DFT results

We ran r²SCAN on TaMoO₂(PO₄)₂ (space group P4/n) (remark: the magnetic order is undecided) and found that its largest atomic moment is 0.42 μB, its magnetisation is 0.07 T and its lead of parallel spins over the best other order is 0.0 meV per magnetic atom. In the lab, U3Cu4Ge4 (Immm) shows a net moment of 0.464 μB/atom (along a, on a single crystal). When U₃Cu₄Ge₄ (space group Immm) is calculated with r²SCAN, the largest atomic moment is 2.44 μB, the magnetisation is 0.00 T, the size of the spin polarisation at Fermi level is 0.0 % and the lead of parallel spins over the best other order is -36 meV per magnetic atom. We ran r2SCAN+rVV10 on GdSeI (space group Pmmn) and found that its largest atomic moment is 6.99 μB, its magnetisation is 0.00 T and its lead of parallel spins over the best other order is -4 meV per magnetic atom. When MnBrCl (space group Pmm2) is calculated with r2SCAN+rVV10, the largest atomic moment is 4.22 μB, the magnetisation is 0.00 T and the lead of parallel spins over the best other order is -78 meV per magnetic atom. Measurements on CeAs (Fm-3m) find an ordered moment of 0.85 μB (for Ce). We ran GGA-PBE on cerium arsenide (space group Fm-3m) and found that its largest atomic moment is 0.68 μB, its magnetisation is 0.16 T, its size of the spin polarisation at Fermi level is 77 % and its lead of parallel spins over the best other order is 16 meV per magnetic atom. When MnP-type ruthenium monophosphide is calculated with r²SCAN, the largest atomic moment is 0.25 μB, the magnetisation is 0.00 T, the size of the spin polarisation at Fermi level is 0.0 % and the lead of parallel spins over the best other order is -8 meV per magnetic atom. In experiments on CuF2 (P21/c), the ordered moment is 0.75 μB (for Cu, at 1.9 K, by neutron diffraction, on a powder). We ran r²SCAN on monoclinic cupric fluoride and found that its largest atomic moment is 0.74 μB, its magnetisation is 0.00 T and its lead of parallel spins over the best other order is -27 meV per magnetic atom. When cerium nickel borocarbide (space group I4/mmm) is calculated with r²SCAN, the largest atomic moment is 0.49 μB, the magnetisation is 0.09 T, the size of the spin polarisation at Fermi level is 20 % and the lead of parallel spins over the best other order is 11 meV per magnetic atom. We ran GGA-PBE on BaGdSb (space group I4/mmm) and found that its largest atomic moment is 7.32 μB, its magnetisation is 0.83 T, its size of the spin polarisation at Fermi level is 21 % and its lead of parallel spins over the best other order is 4 meV per magnetic atom. We ran r2SCAN+U on rutile-type iron dioxide and found that its largest atomic moment is 3.28 μB, its magnetisation is 0.00 T and its lead of parallel spins over the best other order is -101 meV per magnetic atom. When CsScF3 (space group R-3m) is calculated with r2SCAN+rVV10, the largest atomic moment is 0.56 μB and the magnetisation is 0.00 T. When lanthanum dihydride (space group P3m1) is calculated with r2SCAN+rVV10, the largest atomic moment is 0.14 μB, the magnetisation is 0.04 T, the size of the spin polarisation at Fermi level is 4 % and the lead of parallel spins over the best other order is 183 meV per magnetic atom. When ZrAgAu (space group I4mm) is calculated with r²SCAN (remark: the magnetic order is undecided), the largest atomic moment is 0.23 μB, the magnetisation is 0.08 T, the size of the spin polarisation at Fermi level is 33 % and the lead of parallel spins over the best other order is -1 meV per magnetic atom. When YCo3 (R-3m) is measured, the ordered moment is 0.55 μB (single crystal, for Co, polarised neutron diffraction) and the saturation moment per atom is 0.38 μB (crystalline, average Co moment). When YCo3 (space group R-3m) is calculated with GGA-PBE, the largest atomic moment is 1.53 μB, the magnetisation is 0.71 T, the size of the spin polarisation at Fermi level is 67 % and the lead of parallel spins over the best other order is 42 meV per magnetic atom. Experimentally, Co2TiSi (Fm-3m) has a saturation moment per atom of 0.49 μB (L2_1). We ran r²SCAN on Co₂TiSi (space group Fm-3m) and found that its largest atomic moment is 1.17 μB, its magnetisation is 0.50 T, its size of the spin polarisation at Fermi level is 100 % and its lead of parallel spins over the best other order is 144 meV per magnetic atom. We ran r2SCAN+U on Sr₂MnFeO₆ (space group Fm-3m) and found that its largest atomic moment is 3.60 μB, its magnetisation is 0.78 T, its size of the spin polarisation at Fermi level is 22 % and its lead of parallel spins over the best other order is 38 meV per magnetic atom. We ran GGA-PBE on Pa₃Sb₄ (space group I-43d) and found that its largest atomic moment is 0.63 μB, its magnetisation is 0.14 T, its size of the spin polarisation at Fermi level is 56 % and its lead of parallel spins over the best other order is 5 meV per magnetic atom.